Formula  Space group  Case  Functional  Remark  Result  experiment
BeZnS2  #156  -1% uniaxial deformation along [1-100]  r2SCAN meta-GGA  -  computed band gap 3.48 eV  -
Ca2In2S5  P-3m1  -  rVV10  -  bulk modulus 42 GPa  -
PZO  #11  under 4 GPa  BLYP  -  computed smallest direct gap 2.513 eV  -
YFeSi2  C2/m  -  r2SCAN meta-GGA  -  volume 16.2 Å³/atom  -
Rb2H2Te  #15  (100) plane strained biaxially by +0.8%  r2SCAN meta-GGA  -  lattice constant a 10.54 Å; lattice constant b 6.058 Å; lattice constant c 10.55 Å; density 3.182 g/cm³; mean distance to the nearest neighbour 2.431 Å; shortest distance from Rb to its first shell of neighbours 3.482 Å  -
rock-salt SrO  Fm-3m  -  r2SCAN+D3(BJ)  without LO-TO splitting  highest zone-center phonon frequency 221 cm-1  highest zone-centre phonon = 227 cm⁻¹ (infrared dielectric response)
Sr2ScO3Cl  P4/nmm  +1.5% uniaxial strain along [110]  r2SCAN meta-GGA  -  lowest optical phonon at the zone centre (negative if imaginary) 43.25 cm⁻¹; mean electronic relative permittivity 3.562; long-wavelength refractive index (mean over directions) 1.887  -
Mn4SSe3  #8  keeping the Zn4SSe3 lattice  r2SCAN meta-GGA  -  density of states within about 0.2 eV of the Fermi level 0.185 states/eV per atom; spin polarisation near the Fermi level -59.79 %; largest spin moment on one atom 4.423 μB  -
rock-salt lead(II) sulfide  -  +3% shear, axes [110] and [001]  rVV10  -  lowest optical phonon at the zone centre (negative if imaginary) 49.92 cm⁻¹  -
C40 vanadium disilicide  #180  -2.4% uniaxial deformation along [11-20]  WC  -  density of states within about 0.2 eV of the Fermi level 0.590 states/eV per atom  -
Rb2Na2HgP2  #166  -  GGA-PBEsol  -  formation energy -0.31 eV/atom  -
Cs2KGaF6  #225  -  GGA-PBEsol  -  lowest optical phonon at the zone centre (negative if imaginary) 60.97 cm⁻¹  -